Q: What does PBE give for Bi substituting for Si (site 1 of 2) in alpha-Si3N4 [P31c] (1 in 12)?
A: The lattice constant a is 7.974 Å, the c is 5.766 Å, the average bond length at the dopant site (4 nearest neighbors) is 2.149 Å and the volume change per atom is 5.674 %.

Task: estimate the PBEsol result for Mg₃Zn₂O₅ [C2/m, No. 12].
Answer: shortest nearest-neighbor distance 2.089 Å

Q: What does r2SCAN give for the (1 0 0) face of alpha-zirconium monosilicide (film 13.9 angstroms in thickness)?
A: The workfunction is 2.49 eV.

Task: estimate the revTPSS result for ScGe₂SbS₅ [P3m1, No. 156].
Answer: theoretical energy gap 0.79 eV

Task: estimate the r2SCAN+rVV10 result for the (1 1 1) face of ruthenium [Fm3̄m, No. 225] (film 15.2 angstroms in thickness).
Answer: workfunction 5.04 eV
In experiments on Ru (hcp, P63/mmc), the work function is 4.71 eV (298 K).

Q: What does PBE give for Zr₃Ru₃V₂Si [P6̄, No. 174] (remark: doubtful: the cell and its end members may not have kept one structure)?
A: The energy relative to the composition-weighted average of ZrRuSi and ZrRuV in their P6̄2m forms is 26.90 meV per atom.

Q: What does PBE give for HfTi₃S₈ [Cmmm, No. 65]?
A: The volumetric mass density is 3.892 g/cm^3, the nearest-neighbor distance averaged over all atoms is 2.389 Å, the lattice constant a is 8.400 Å, the b lattice parameter is 8.417 Å, the c is 6.982 Å and the average distance from S to its 3 nearest neighbors is 2.455 Å.

Task: estimate the r2SCAN result for the (112̄0) face of Sn₃Ge [P3m1, No. 156] (4.5 Å thick hydrogen-passivated film).
Answer: E_vac − E_CBM 2.93 eV

Q: What does PBE give for the (0 1 0) face of WMo [Cmmm, No. 65] (film 18.0 angstroms in thickness)?
A: The workfunction is 4.69 eV.

Task: estimate the r2SCAN result for the (0 1 0) face of marcasite-type nickel diantimonide (film 12.7 angstroms in thickness).
Answer: density of states N(E) averaged over approximately EF ± 0.2 eV 0.514 states/eV per atom

Task: estimate the PBE0 result for CdInGaS₄ [Ama2, No. 40] (remark: doubtful: it includes the strain energy of another functional's geometry).
Answer: energy relative to the composition-weighted average of CdIn₂S₄ and CdGa₂S₄ in their Ama2 forms -24.36 meV per atom

Task: estimate the PBE result for the (112̄0) face of CoPtSi₄ [R3̄m, No. 166] (film 3.9 angstroms in thickness).
Answer: surface energy per unit area 1.33 J/m^2

Q: What does PBE give for a freestanding sheet of alpha-germanium selenide (thickness 1 layer)?
A: The theoretical minimum direct band gap is 1.111 eV.
Experiment gives GeSe (Pnma) a smallest direct gap of 1.52 eV (nanostructure, 4 layers, diffuse reflectance).

Task: estimate the PBEsol result for Ge₅As₃ [Pm3̄m, No. 221].
Answer: density of states N(E) averaged over approximately EF ± 0.4 eV 0.439 states/eV per atom

Q: What does r2SCAN give for ThReB₄ [Cmmm, No. 65]?
A: The lattice constant a is 7.479 Å, the b lattice parameter is 9.571 Å, the c is 3.738 Å, the volumetric mass density is 11.45 g/cm^3, the nearest-neighbor distance averaged over all atoms is 2.029 Å and the shortest nearest-neighbor distance is 1.703 Å.

Q: What does r2SCAN give for rock-salt ScN [Fm-3m]?
A: The mean atomic volume is 11.4 Å³ per atom.
As measured, ScN (Fm-3m) has a volume of 11.39 Å³/atom (diffraction).

Task: estimate the MACE-MPA-0 (machine-learned potential) result for CdHgIr₂O₆ [Amm2, No. 38] (remark: doubtful: the cell and its end members may not have kept one structure).
Answer: energy relative to the composition-weighted average of CdIrO₃ and HgIrO₃ in their Cmcm forms 18.69 meV per atom

Q: What does PBEsol give for the (0 1 0) face of InGa₂P₃ [Imm2, No. 44] (film 17.7 angstroms in thickness)?
A: The ionization potential (IP) is 5.25 eV.

Task: estimate the LDA result for Mg₂Zn₂Br₃Cl₅ [P1, No. 1].
Answer: mean atomic volume 22.2 Å³ per atom

Q: What does HSEsol give for a freestanding sheet of carbon [R3̄m, No. 166] (4-layer) (remark: doubtful)?
A: The workfunction is 4.39 eV.
In experiments on C (graphene monolayer, P63/mmc), the work function is 4.4 eV (monolayer, UPS).

Task: estimate the HSE06@PBE result for the (112̄0) face of SiGe [R3m, No. 160] (13.9 Å thick hydrogen-passivated film).
Answer: theoretical minimum direct band gap 1.393 eV

Task: estimate the RPBE result for the (010) surface of HfTiO4 [P21212] (7.6 Å film).
Answer: theoretical minimum direct band gap 2.582 eV

Task: estimate the PBE+D3(BJ) result for Bi replacing Mo (next to 2 Se and 4 Te) in MoSeTe [Pmma, No. 51] (1 in every 8 substituted).
Answer: lattice constant a 13.45 Å, b lattice parameter 3.376 Å, c 6.044 Å, average bond length at the dopant site (6 nearest neighbors) 2.929 Å and volume change per atom 4.428 %

Q: What does PBE give for the (112̄0) face of Ag₂ClBr [R3̄m, No. 166] (film 8.1 angstroms in thickness)?
A: The nearest-neighbor distance averaged over all atoms is 2.650 Å, the vertical distance between the film's topmost and bottommost nuclei is 6.867 Å and the shortest nearest-neighbor distance is 2.600 Å.

Q: What does PBEsol give for CaYAsS [P4/mmm]?
A: The lattice constant a is 4.028 Å, the c is 5.706 Å, the volumetric mass density is 4.233 g/cm^3, the nearest-neighbor distance averaged over all atoms is 2.848 Å and the shortest nearest-neighbor distance is 2.848 Å.

Q: What does PBEsol give for the (100) surface of BaCu2As2 [I4/mmm] (6.3 Å film)?
A: The surface energy per unit area is 0.90 J/m^2.

Q: What does HSE06 give for Sc₃C₂F [P3̄m1, No. 164]?
A: The theoretical minimum direct band gap is 1.210 eV.

Task: estimate the PBE result for a (110) film of CoPt (about 11 Å thick).
Answer: density of states N(E) averaged over approximately EF ± 0.2 eV 1.256 states/eV per atom and largest single-site spin moment (m_max) 2.017 μ_B

Q: What does LDA give for the (1 0 0) face of Pb₃Si₂C [I4̄m2, No. 119] (film 4.1 angstroms in thickness)?
A: The nearest-neighbor distance averaged over all atoms is 2.399 Å, the vertical distance between the film's topmost and bottommost nuclei is 4.618 Å and the shortest nearest-neighbor distance is 2.137 Å.

Task: estimate the PET-MAD-S 1.6 (machine-learned potential) result for ScSbGe₂Se₅ [P3m1, No. 156] (remark: doubtful: it includes the strain energy of another functional's geometry).
Answer: energy relative to the composition-weighted average of Sc₂Ge₂Se₅ and Sb₂Ge₂Se₅ in their P3̄m1 forms -5.707 meV per atom

Q: What does rVV10 give for MoCo [P4/mmm] (remark: doubtful: it includes the strain energy of another functional's geometry)?
A: The formation energy per atom is 0.07 eV/atom.

Q: What does HSE06@PBE give for the (0 1 0) face of Sn₂STe [Cm, No. 8] (film 4.3 angstroms in thickness)?
A: The theoretical energy gap is 1.59 eV.